DFT results

formula	symmetry	case	theory	remark	result	expt.
Nb2O5	P-1, #2	Ge on the Nb site, 1 in 8	HSE06	-	lattice constant a 3.777 Å; lattice constant b 3.940 Å; lattice constant c 6.654 Å; mean distance from the doped site to its 6 nearest neighbours 1.895 Å; change in volume per atom -2.379 %	-
CsZn4P3	P4/mmm, #123	Ba on the Cs site, 1 in 4	r²SCAN	-	lattice constant a 4.105 Å; lattice constant c 9.889 Å; mean distance from the doped site to its 20 nearest neighbours 3.878 Å; change in volume per atom -2.841 %	-
TaWSSe3	Cm, #8	Nb on the Ta site (next to 1 S and 5 Se), 1 in 4	rVV10	-	lattice constant a 26.48 Å; lattice constant b 3.392 Å; lattice constant c 5.878 Å; mean distance from the doped site to its 6 nearest neighbours 2.599 Å; change in volume per atom -0.016 %	-
LiBa2CuP2	P-6m2, #187	Cd on the Li site, 1 in 4	r²SCAN	-	lattice constant a 4.317 Å; lattice constant c 9.160 Å; mean distance from the doped site to its 3 nearest neighbours 2.557 Å; change in volume per atom 1.177 %	-
Pt2B	P6_3/mmc, #194	Hf on the Pt site, 6.25% Hf	r²SCAN	-	lattice constant a 2.986 Å; lattice constant c 10.21 Å; mean distance from the doped site to its 3 nearest neighbours 2.618 Å; change in volume per atom 2.758 %	-
ScHI2	Cmcm	-	HSE06+D3	-	lattice constant a 3.790 Å; lattice constant c 15.52 Å; density 5.159 g/cm³; mean distance to the nearest neighbour 2.576 Å; mean distance from Sc to its 3 nearest neighbours 2.188 Å	-
Y4Cu2ZnGa	R-3m, #166	Sn on the Ga site, 1 in 4	r²SCAN	-	lattice constant a 4.993 Å; lattice constant c 24.67 Å; mean distance from the doped site to its 8 nearest neighbours 3.155 Å; change in volume per atom 1.331 %	-
In2Ga2P3Sb	Pm, #6	-	r²SCAN	-	lattice constant a 7.173 Å; lattice constant b 4.114 Å; lattice constant c 7.224 Å	-
In2SnTe	I-42d	Ge substituting for Sn, 1 in 8	PBEsol	-	lattice constant a 6.622 Å; lattice constant c 12.99 Å; mean distance from the doped site to its 4 nearest neighbours 2.646 Å; change in volume per atom -1.288 %	-
Y3ZrO	Pm-3m	-	r²SCAN	-	lattice constant a 4.845 Å	-
NiAs-type ScTe	P63/mmc	-	r²SCAN	-	lattice constant a 4.165 Å; lattice constant c 6.870 Å	a = 4.122, c = 6.735 Å (NiAs type)
Ta2V2GeSi	P4mm	Zr substituting for Ta (next to 4 Ge and 1 Si), 1 in 8	r²SCAN	-	lattice constant a 3.572 Å; lattice constant c 7.059 Å; mean distance from the doped site to its 5 nearest neighbours 2.673 Å; change in volume per atom 1.245 %	-
PbZrO3	Pbam	-	HSE06	-	lattice constant a 5.917 Å; lattice constant b 11.79 Å; lattice constant c 8.211 Å	a = 5.884, b = 11.787, c = 8.231 Å (100 K, diffraction, on the paper's own axes)
CaCu4Zn2	I4/mmm, #139	-	r²SCAN	-	lattice constant a 6.405 Å; lattice constant c 4.979 Å; density 6.912 g/cm³; mean distance to the nearest neighbour 2.504 Å; shortest distance between two atoms 2.435 Å	-
CdZnSSe	Pmn2_1, #31	-	r²SCAN	-	lattice constant a 4.072 Å; lattice constant b 7.066 Å; lattice constant c 6.668 Å	-
Ti2C	Fd-3m	S substituting for C, 25% S	r²SCAN	-	lattice constant a 8.798 Å; mean distance from the doped site to its 6 nearest neighbours 2.311 Å; change in volume per atom 5.967 %	-
LaHf2Pd9	P4/mmm, #123	-	r²SCAN	-	lattice constant a 4.052 Å; lattice constant c 12.17 Å	-
ScPtNiSn	F-43m	-	r²SCAN	-	lattice constant a 6.409 Å; density 10.53 g/cm³; mean distance to the nearest neighbour 2.775 Å; shortest distance between two atoms 2.775 Å	-
HfPd4In3	I4/mmm, #139	-	r²SCAN	-	lattice constant a 4.656 Å; lattice constant c 12.93 Å	-
WMo2S6	-	sheet	r²SCAN	-	lattice constant a 5.515 Å; height between the outermost atoms 3.108 Å	-
SnGeSe4	-	Sb on the Sn site in a sheet, 1 in 4	r²SCAN	-	lattice constant a 6.418 Å; lattice constant b 7.489 Å; height between the outermost atoms 3.136 Å; mean distance from the doped site to its 6 nearest neighbours 2.719 Å; change in area per atom 0.063 %	-
Ag4Zn	C2/m	Au substituting for Ag (next to 8 Ag and 4 Zn), 1 in 28	r²SCAN	-	lattice constant a 4.848 Å; lattice constant b 14.73 Å; lattice constant c 2.912 Å; mean distance from the doped site to its 12 nearest neighbours 2.861 Å; change in volume per atom 0.028 %	-
Ta3W3Al2	R32, #155	-	r²SCAN	-	lattice constant a 7.191 Å; lattice constant c 8.759 Å; density 14.58 g/cm³; mean distance to the nearest neighbour 2.609 Å; mean distance from Ta to its 14 nearest neighbours 2.952 Å	-
Cr3Fe3GeAs2	P31m, #157	Au on the Fe site, 1 in 9	PBEsol	doubtful	lattice constant a 6.008 Å; lattice constant c 3.678 Å; mean distance from the doped site to its 12 nearest neighbours 2.697 Å; change in volume per atom 3.548 %	-
HfTiNbSn	P4mm	-	r²SCAN	-	lattice constant a 3.516 Å; lattice constant c 6.314 Å; density 9.321 g/cm³; mean distance to the nearest neighbour 2.904 Å; shortest distance between two atoms 2.874 Å	-
Ti3In	Pm-3m, #221	Au on the In site, 1 in 8	r²SCAN	-	lattice constant a 4.141 Å; mean distance from the doped site to its 12 nearest neighbours 2.906 Å; change in volume per atom -0.907 %	-
Ge3N4	I4_1/amd, #141	Cu on the Ge site (4-fold site), 1 in 12	r²SCAN	-	lattice constant a 5.831 Å; lattice constant c 8.245 Å; mean distance from the doped site to its 4 nearest neighbours 1.952 Å; change in volume per atom 0.810 %	-
Ti3Ta2Ge3	P6_3/mcm, #193	-	r²SCAN	-	lattice constant a 7.619 Å; lattice constant c 5.305 Å	-
NaO2Br	P21/c	-	HSE06	-	lattice constant a 4.403 Å; lattice constant b 11.30 Å; lattice constant c 6.517 Å; β of the conventional cell 117.3 °	-
Pt2In3	C2/m, #12	-	r²SCAN	-	lattice constant a 7.909 Å; lattice constant b 4.572 Å; lattice constant c 5.563 Å; density 12.13 g/cm³; mean distance to the nearest neighbour 2.731 Å; mean distance from In to its 6 nearest neighbours 2.840 Å	-
PdAg2GaF6	P-1, #2	-	r²SCAN	-	lattice constant a 5.148 Å; lattice constant b 5.323 Å; lattice constant c 5.483 Å; density 6.360 g/cm³; mean distance to the nearest neighbour 2.005 Å; shortest distance between two atoms 1.858 Å	-
NaCa2AgBr6	R3, #146	Mg on the Ca site (site 1 of 2), 1 in 6	r²SCAN	-	lattice constant a 7.228 Å; lattice constant c 19.72 Å; mean distance from the doped site to its 6 nearest neighbours 2.709 Å; change in volume per atom -2.262 %	-